Computed values

NbZn₂ (space group Fd3̄m) was studied in PET-MAD-S 1.6 (machine-learned potential) (remark: without LO-TO splitting), where its top zone-centre optical mode equals 321 1/cm.
β′-AgZn (space group Pm-3m) (-2.25% biaxial strain in the (001) plane) was studied in LAK, where its V/N equals 16.8 A^3/atom. Experimentally, unstrained AgZn (Pm-3m) has a volume of 15.72 Å³/atom (diffraction).
Within GFN1-xTB (tight binding), ordered Si₀.₈₇₅Ge₀.₁₂₅ (space group P4̄3m) ((001)-plane biaxial strain: -1.2%) is found to have a strain energy per atom of 2.653 meV/atom and an average in-plane stress (tensile positive) of -1.611 GPa.
Within RPBE, IrAl₂ (space group P4/mmm) (remark: without LO-TO splitting) is found to have a top zone-centre optical mode of 360 1/cm.
Within MACE-MPA-0 (machine-learned potential), IrCoSi₂ (space group Pmc2₁) is found to have a K_0 of 187 GPa.
Within rev-vdW-DF2, a freestanding sheet of WMo₂SnTe₈ (in-plane uniaxial ε = +2.25%, ⊥ shortest lattice translation, other dimensions kept constant) (remark: doubtful) is found to have an electron work function of 4.67 eV.
ordered AlP₀.₅As₀.₅ (space group P4̄m2) (uniaxially strained by +2% along [110]) was studied in GFN1-xTB (tight binding), where its strain energy per atom equals 1.587 meV/atom and its uniaxial stress σ (positive in tension) equals 1.219 GPa.
TiO₂ (space group C222₁) was studied in r2SCAN, where its V/N equals 24.2 A^3/atom. Experimentally, TiO2 (P42/mnm) has a volume of 10.41 Å³/atom (diffraction).
Within PBEsol, ZrTiO4 (space group Cmmm) (+0.5% biaxial strain in the (001) plane) is found to have a V/N of 11.6 A^3/atom.
Within PBE, VWO₅ (space group I4mm) (using the HfWO₅ cell parameters) is found to have a DOS within ~0.2 eV of E_F of 0.370 states/eV per atom, a spin polarization near the Fermi level of 90.44 % and a maximum spin magnetic moment on a single atom of 0.936 μ_B.
BaLa2V5 (space group P63/mmc) was studied in PBE, where its V/N equals 24.6 A^3/atom.
Within PBEsol0, In₅GaAs₆ (space group P4̄m2) (at p = 1.5 GPa) is found to have a computed direct band gap of 1.209 eV.
Within LDA, Co₃InN (space group Pm3̄m) (magnetic moments reversed on every other (111) plane) is found to have a computed band-gap energy of 0.00 eV.
Within AM05, Li₃N (space group P6/mmm) ((0001) in-plane biaxial strain of +1%, no out-of-plane cell relaxation) is found to have a directional harmonic mean hole mass ⟨1/m_h*⟩⁻¹ of 1.367 m_0, a strain energy per atom of 1.067 meV/atom and an average in-plane stress (tensile positive) of 1.450 GPa.
Within PBEsol, TiMoN2 (space group P-3m1) (+1.5% biaxial strain in the (0001) plane, other dimensions held) (remark: doubtful) is found to have a DOS within ~0.2 eV of E_F of 0.295 states/eV per atom.
Within WC, Sc₂O₂Se (space group I4/mmm) (at p = 3 GPa) is found to have a V/N of 14.0 A^3/atom.